DFT results

lead(II) titanate in Pm-3m, on the lattice of PbWO3
functional: DFT (LDA)
calculated minimum vertical band gap: 1.557 eV

GaAl6BN8 in F-43m, at 3 GPa
functional: PBE0
calculated minimum vertical band gap: 5.218 eV

ordered Ba0.25Ca0.75Se in P4/mmm, at 2 GPa
functional: DSH
calculated minimum vertical band gap: 3.459 eV

Ga5AlN6 in Cmmm, +1% biaxial strain in the (001) plane
functional: hybrid DFT (HSE06)
calculated minimum vertical band gap: 2.498 eV

InBN2 in P-4m2, -1.5% uniaxial strain along [001]
functional: DD-RSH-CAM
calculated minimum vertical band gap: 2.130 eV

KHCl2 in R-3m
functional: hybrid DFT (HSE06)
calculated minimum vertical band gap: 6.607 eV

InGa5Sb6 in R3, +2% biaxial strain in the (0001) plane, other dimensions held
functional: hybrid DFT (HSE06)
calculated minimum vertical band gap: 0.286 eV
E_strained − E_unstrained: 9.152 meV per atom
average in-plane stress (σxx + σyy)/2 (tensile > 0): 2.752 GPa

BaCu2GeSe4 in I222, +1.5% biaxial strain in the (001) plane
functional: r²SCAN+rVV10
calculated minimum vertical band gap: 0.359 eV
experiment: unstrained BaCu2GeSe4 (P3121): optical gap 1.91 eV (at an unstated temperature)

strontium nitride fluoride in R-3m
functional: hybrid DFT (HSE06)
calculated minimum vertical band gap: 2.697 eV

Cd3GeI8 in R-3m, +1% biaxial strain in the (0001) plane
functional: vdW-DF-cx
calculated minimum vertical band gap: 2.094 eV

hexagonal InGaO3, at 3 GPa
functional: hybrid DFT (HSE06)
calculated minimum vertical band gap: 3.667 eV
experiment: InGaO3 (β-Ga2O3 type, C2/m) at ambient pressure: band gap 3.3 eV (approximate)

InAlPAs in P3m1, at 2 GPa
functional: hybrid DFT (HSE06)
calculated minimum vertical band gap: 2.201 eV

beta-trigermanium tetranitride in P6_3/m
functional: r²SCAN+D3(BJ)-ATM
calculated minimum vertical band gap: 2.727 eV

ZnSiO3 in R3c
functional: DD-r²SCANH
calculated minimum vertical band gap: 7.306 eV

CdZn5Se2Te4 in P3m1
functional: DD-RSH-CAM
calculated minimum vertical band gap: 1.966 eV

In3BP4 in Pmm2
functional: r²SCAN+SOC
calculated minimum vertical band gap: 0.788 eV